Calculations on LiHg2InSe2S2 (P-4) with r²SCAN yield a m_e* of 0.14 mₑ. With PBEsol, we obtain for orthorhombic InBi3Se2Te4 (#44) a near-Fermi-level density of states (DOS, window half-width ≈ 0.2 eV) of 0.557 states/eV per atom. Calculations on CsCl-type CaO (pressure: 4 GPa) with HSE06 yield a cell volume per atom of 12 Å^3/atom. Experiment gives CaO (Fm-3m) at ambient pressure a volume of 13.94 Å³/atom (298 K, diffraction). With BEEF-vdW, we obtain for triclinic C24H12Cl4N4O2S8 (#2) (pressure: 1.5 GPa) a near-Fermi-level density of states (DOS, window half-width ≈ 0.4 eV) of 0.075 states/eV per atom. Calculations on monoclinic C6H8N2O4S (#11) with LDA (remark: doubtful) yield a harmonic mean of the directional hole effective masses of 7.802 mₑ. Calculations on MnAl2Ga (P63/mmc) (spins 90° spiral) with LDA yield a near-Fermi-level density of states (DOS, window half-width ≈ 0.4 eV) of 0.888 states/eV per atom and a largest single-site spin moment (m_max) of 0.289 Bohr magnetons. With HSE06, we obtain for hexagonal CsFeI3 (#194) (collinear AFM, moments changing sign from one (0001) plane to the next) a magnetic moment per atom of 0.0 μB/atom. With HSE06, we obtain for orthorhombic Sr2TaNO3 (#71) (+3% biaxial strain parallel to (001)) a cell volume per atom of 15 Å^3/atom.